{"formula": "W3Mo", "sg": "R-3m", "case": "molybdenum-site chromium (CrMo), 20% Cr doping, in-plane biaxial strain of +1%, (0001) orientation (pseudocubic {111})", "xc": "DFT-PBE", "density of states N(E) averaged over approximately EF ± 0.4 eV [states/eV per atom]": 0.552}
{"formula": "MnFe2Co2", "sg": "C2/m", "xc": "DFT-PBE", "smallest interatomic separation [Å]": 2.450}
{"formula": "TlCl", "sg": "Cmcm", "xc": "DFT (LDA)", "calculated widest DOS gap near the Fermi level EF [eV]": 2.177, "calculated E_gap (HOMO-LUMO) [eV]": 2.177, "experimental value": "TlCl (Pm-3m): band gap 3.2 eV (single crystal, luminescence excitation spectra)"}
{"formula": "(110) chalcopyrite CuGaSe2 surface", "case": "10.1 Å slab", "xc": "rSCAN", "remark": "doubtful: it includes the strain energy of another functional's geometry", "surface energy per unit area [J/m^2]": 0.42}